1. BeZnS<sub>2</sub> (No. 8), (0 1 0) face, 9.0 Å thin film: BEEF-vdW (remark: doubtful: it includes the strain energy of another functional's geometry) surface energy 0.5 J/m²
2. TaSe2 (R-3m): vdW-DF2 atomic volume 26 A^3/atom; vs experimental value: TaSe2 (P63/mmc): volume 21.67 Å³/atom (diffraction)
3. Hf<sub>2</sub>Zr<sub>7</sub> (No. 189), (10-10) face, 7.5 Å thin film: WC (remark: doubtful: it includes the strain energy of another functional's geometry) surface energy 2.0 J/m²
4. ordered GaP<sub>0.5</sub>As<sub>0.5</sub> (No. 11), (0 1 0) face, 17.6 Å thin film: WC surface energy 0.8 J/m²
5. Hf<sub>2</sub>Co<sub>2</sub>In (No. 127): PET-OMat-S (machine-learned potential) formation enthalpy -0.4 eV atom⁻¹
6. HfNb<sub>11</sub>Mn<sub>8</sub>Ru<sub>4</sub> (No. 139): WC near-Fermi-level density of states (DOS, window half-width ≈ 0.4 eV) 0.792 states/eV per atom
7. Ag<sub>2</sub>SnS<sub>2</sub>Se (No. 36), (1 0 0) face, 6.1 Å thin film: DFT-PBEsol ionization potential 5.7 eV
8. Sc<sub>3</sub>CuO (No. 63), (1 1 0) face, 6.3 Å thin film: DFT-HSE06 near-Fermi-level density of states (DOS, window half-width ≈ 0.2 eV) 0.550 states/eV per atom
9. Co2In3 (P-3m1), neutral In vacancy (11-fold site), 30-atom cell: DFT-HSE06 (remark: doubtful) total magnetic moment per cell 19.19 Bohr magnetons
10. Pb<sub>6</sub>Se<sub>5</sub>Te (No. 164): DFT-r2SCAN lattice constant a 4.411 Å, lattice constant c 21.61 Å, D<sub>calc</sub> 8.053 g/cm³, mean NN distance 3.107 Å, smallest interatomic separation 3.092 Å
11. In6N2PAs3 (P1), Ge substituting for As (site 2 of 3), 1 in 6: DFT-HSE06 energy of substitution 1.3 eV
12. V4Ru4Ir5 (I4/m): r²SCAN+SOC near-Fermi-level density of states (DOS, window half-width ≈ 0.4 eV) 0.851 states/eV per atom